At the MACE-MPA-0 (a learned potential that was trained on PBE), at its own relaxed structure and not DFT's level, MoSi2-type Hf2Cu shows a volume per atom of 18.8 Å^3/atom. Experiment gives Hf2Cu (I4/mmm) a volume of 18.64 Å³/atom (diffraction).